Calculated properties

According to PBE, a 2D sheet of Mg2H2O3 (+0.75% biaxial strain in its plane) has an elastic strain energy of 0.704 meV/atom and a mean in-plane stress (σxx + σyy)/2 (negative in compression) of 1.314 N/m.
Measurements on Sc6RhTe2 (P-62m) find a = 7.718, c = 3.838 Å (diffraction). At the PBEsol level, Sc6RhTe2 in P-62m shows a crystallographic density Dx of 5.437 g cm⁻³, a mean nearest-neighbour distance of 2.843 angstrom, an a of 7.705 angstrom, a c of 3.730 angstrom and an avg. NN distance at the Rh site (6 neighbors) of 2.643 angstrom.
According to EAM (force field), Ta2MoCo9 in R3m (+0.8% biaxial strain in the (0001) plane) has an elastic strain energy of 1.725 meV/atom and a half-trace of the in-plane stress tensor (compression negative) of 2.778 GPa.
At the rev-vdW-DF2 level, Ni2Cl3Br in C2/m shows an a of 12.10 angstrom, a b-axis length of 6.994 angstrom, a c of 6.117 angstrom, a crystallographic density Dx of 4.090 g cm⁻³, a mean nearest-neighbour distance of 2.408 angstrom and a lattice angle β of the conventional cell of 107.7 degrees.
At the TPSS level, Ru3Al in No. 71 (remark: doubtful: it includes the strain energy of another functional's geometry) shows a ΔEf of -0.14 eV per atom.
According to PBE, NiCoAl2 in No. 123 has a volume per atom of 11.9 Å3/atom.
At the AM05 level, PtNi3Ge2Si2 in No. 6 shows a volume per atom of 13.3 Å3/atom.
According to LDA, AgIn2 in No. 12 has a density of states within about 0.2 eV of the Fermi energy of 0.362 states/eV per atom and a ⟨vF⟩ of 11.33 10⁵ m/s.
In the lab, CrSBr (orthorhombic FeOCl-type, Pmmn) shows an ordered moment of 3.09 μB (for Cr, 1.8 K, neutron powder diffraction). According to LDA, CrSBr (chromium sulfur bromide) in No. 59 (spins ferromagnetic) has a highest spin moment of any atom of 2.665 μ_B.
According to PW91, CoAgGe2 in No. 31 (remark: doubtful: it includes the strain energy of another functional's geometry) has a ΔEf of 0.22 eV per atom.
According to LAK, a 2D sheet of InSbSTe2 (remark: doubtful) has an ionization potential (IP) of 5.71 eV.
According to r²SCANh, K4AgAuP2 in No. 12 (C2/m order with 33% unlike pairs) has a theoretical E_gap of 1.72 eV.
At the PBE level, defect chalcopyrite cadmium indium telluride in No. 82 (-0.8% uniaxial strain along [001]) shows a hole eff. mass (directional harmonic avg.) of 0.197 m0.
At the PET-OMat-S+D3(BJ) (machine-learned potential) level, BeBrCl in Ima2 shows a volume per atom of 24.3 Å3/atom.
According to PBE, PbZnSeTe in R3m has a volume per atom of 30.4 Å3/atom.
According to PBE, HfVN2 in No. 47 (-1.5% biaxial strain in the (001) plane) has a density of states within about 0.4 eV of the Fermi energy of 0.358 states/eV per atom, a highest spin moment of any atom of 1.704 μ_B, an elastic strain energy of 9.640 meV/atom and a half-trace of the in-plane stress tensor (compression negative) of -9.934 GPa.
At the PBE level, HfN (hafnium mononitride) in No. 194 (+3.6% uniaxial strain along [0001]) shows a density of states within about 0.2 eV of the Fermi energy of 0.300 states/eV per atom, an elastic strain energy of 22.88 meV/atom and a σ (uniaxial, tension positive) of 16.74 GPa.
At the SevenNet-l3i5 (machine-learned potential) level, ordered Ba0.75Ca0.25Si2 in No. 65 (remark: without LO-TO splitting) shows a highest Γ-point phonon frequency of 352 1/cm.
At the r2SCAN level, Mo2CuCo in No. 156 shows a crystallographic density Dx of 9.458 g cm⁻³, a mean nearest-neighbour distance of 2.596 angstrom, an a of 2.686 angstrom, a c of 8.836 angstrom and an avg. NN distance at the Cu site (12 neighbors) of 2.664 angstrom.
According to PBE+D2, ScGe2SbTe5 in No. 156 (+1% uniaxial strain along [11-20]) has a me* of 0.41 m0.
According to PBE, HfZrTi2N4 in No. 8 (remark: doubtful: it includes the strain energy of another functional's geometry) has a ΔEf of -1.90 eV per atom.
At the r²SCAN+D3(BJ) level, InGaSb2 in P3m1 shows a lowest zone-center optical phonon frequency (negative if imaginary) of 29.21 1/cm.
At the LDA (VWN) level, Sr2TiRuO6 in No. 123 (remark: doubtful) shows a spin polarisation in the vicinity of the Fermi level of 12.74 % and a highest spin moment of any atom of 0.210 μ_B.
According to r2SCAN, a 2D sheet of MgAl2H8 (magnesium tetrahydroaluminate) has a theoretical direct gap Eg,dir of 5.498 eV.
In the lab, unstrained Fe2O3 (α, corundum, R-3c) shows an ordered moment of 5 μB (for Fe, approximate, neutron diffraction). According to PBE, Fe2O3 (iron sesquioxide) in No. 167 (-3% biaxial strain in the (0001) plane, other dimensions held) has a density of states within about 0.2 eV of the Fermi energy of 0.760 states/eV per atom, a spin polarisation in the vicinity of the Fermi level of -98.34 %, a highest spin moment of any atom of 0.948 μ_B and a half-trace of the in-plane stress tensor (compression negative) of -19.82 GPa.
At the r2SCAN level, Cs2LiSbI6 in Fm-3m (-0.75% biaxial strain in the (001) plane) shows a theoretical E_gap of 1.97 eV.
At the CHGNet 0.3.0 (machine-learned potential) level, a 2D sheet of ZrSnP2Cl2 shows an average in-plane Young's modulus of the sheet of 13.10 N/m.
At the PET-OMAD-S (machine-learned potential) level, TaVSi4 in No. 3 (+2% biaxial strain in the (100) plane, other dimensions held) shows an elastic strain energy of 14.60 meV/atom and a half-trace of the in-plane stress tensor (compression negative) of 8.313 GPa.
At the PBEsol level, KAgBr2 in No. 164 (-1.5% biaxial strain in the (0001) plane) shows a lowest zone-center optical phonon frequency (negative if imaginary) of 65.78 1/cm, an average high-frequency dielectric constant of 3.900, a directionally averaged long-wavelength refractive index of 1.975 and a birefringence n∥ − n⊥ relative to the optic axis of -0.086.
At the PBE+D3(BJ) level, GeS2 (germanium(IV) sulfide) in No. 154 shows a hole eff. mass (directional harmonic avg.) of 0.954 m0.
According to LDA, CoPtNi in Imm2 (+0.75% uniaxial strain along [100]) has a magnetic moment per atom of 0.90 μB/atom.
At the r2SCAN level, Sr2ZrPbO6 in Fm-3m shows a me* of 0.38 m0.